First-principles data

C1 O1 S1 (space group R3m), +2% biaxial strain in the (10-10) plane / rVV10 / cell volume per atom 20.8 Å³ per atom
Pb2 Rh3 S2 (space group R-3m), +1.6% biaxial strain in the (0001) plane / PBEsol / cell volume per atom 18.8 Å³ per atom
Cd1 S1 (space group P6₃mc) / HSE06 / cell volume per atom 25.5 Å³ per atom; vs experiment: Cd1 S1 (F-43m): volume 24.81 Å³/atom (diffraction)
Al4 Lu1 Nb2 (space group I4/mmm), +2% biaxial strain in the (001) plane / PBEsol / cell volume per atom 18.3 Å³ per atom
Lu3In5 (space group Cmmm) / PBEsol / cell volume per atom 23.5 Å³ per atom
Cd1 Te1 (space group R3m) / LDA / cell volume per atom 33.6 Å³ per atom; vs experiment: Cd1 Te1 (F-43m): volume 34.01 Å³/atom (diffraction)
N2 Sn3 Ta2 Zr3 (space group Fmmm) / PET-OMAD-S (machine-learned potential) / cell volume per atom 17.9 Å³ per atom
Li1 Pd2 Sb1 (space group Fm-3m) / MACE-MPA-0 (machine-learned potential) / cell volume per atom 16.2 Å³ per atom
Ag4 Al1 Ga1 (space group Pmc2₁) / HSE06 / cell volume per atom 17.0 Å³ per atom
Br6 K2 Pb1 (space group I4/m) / r²SCAN / cell volume per atom 34.1 Å³ per atom
S3 Se1 Zn4 (space group P-4m2) / N12 / cell volume per atom 20.0 Å³ per atom
Ge1 O4 Si1 (space group Cmmm) / LDA / cell volume per atom 8.3 Å³ per atom